Calculated properties

[PBE+D3(BJ)] trigonal Mo2SSe2Te in P3m1, #156: V/N = 20 Å³/atom
[DFT (PBEsol)] chalcopyrite CuInSe2, -0.5% biaxial strain in the (001) plane: V/N = 24 Å³/atom; vs lab value: unstrained CuInSe2 (I-42d): volume = 24.30 Å³/atom (293 K, diffraction)
[DFT (PBEsol)] NaCdP in P63mc (remark: without LO-TO splitting): highest optical phonon frequency at Γ = 277 1/cm
[HSE06 hybrid DFT] vacancy-ordered double perovskite Cl6Cs2Pb, at 1.5 GPa: computed min. direct gap = 2.260 eV